At the HSE12 level, NiAs-type magnesium selenide (+0.75% biaxial strain in the (0001) plane) shows a calculated Eg (direct) of 3.736 eV, an energy difference ΔE with respect to the unstrained lattice of 1.076 meV atom⁻¹ and a ⟨σ∥⟩ (tension positive) of 1.171 GPa. Measurements on unstrained MgSe (zinc blende, F-43m) find a band gap of 4.05 eV (300 K).
At the Hartree-Fock level, CdRbP (P4/nmm, no. 129) shows a calculated Eg (direct) of 6.451 eV.
At the B3PW91 level, BiBaO2I (I4mm, no. 107) shows a calculated Eg (direct) of 3.466 eV.
According to mBEEF, Zn3Mg2S4Te (R3m, no. 160) (-1.5% biaxial strain in the (0001) plane) has a calculated Eg (direct) of 0.865 eV.
According to DD-RSH-CAM, GaAlCu2Te4 (I-4, no. 82) has a calculated Eg (direct) of 1.883 eV. Measurements on GaAlCu2Te4 (alloy, I-42d) find a band gap of 1.45 eV (nanostructure).
According to HSE06, zirconium(IV) selenide (R-3m, no. 166) has a calculated Eg (direct) of 1.824 eV. In the lab, ZrSe2 (P-3m1) shows a smallest direct gap of 1.61 eV.
At the M06-SX level, ilmenite lithium metaniobate (+1% biaxial strain in the (11-20) plane) shows a calculated Eg (direct) of 6.216 eV. Measurements on unstrained LiNbO3 (R3c) find a smallest direct gap of 4.0 eV (single crystal, 298 K, direct transition).
At the HSE06 level, Ga2BN2P (Imm2) shows a calculated Eg (direct) of 2.379 eV.
According to rVV10, bismuth tetratitanate (C2/m, no. 12) (+1% uniaxial strain along [010], other dimensions held) has a calculated Eg (direct) of 2.514 eV.
At the B3PW91 level, ZrHfS4 (P-3m1, no. 164) (+2.25% biaxial strain in the (0001) plane) shows a calculated Eg (direct) of 2.586 eV.
At the GW (G₀W₀@r²SCAN) level, GaIn2F5 (I4mm, no. 107) shows a calculated Eg (direct) of 4.979 eV.
According to AK13, AuSr2As (Fm-3m, no. 225) has a calculated Eg (direct) of 1.511 eV.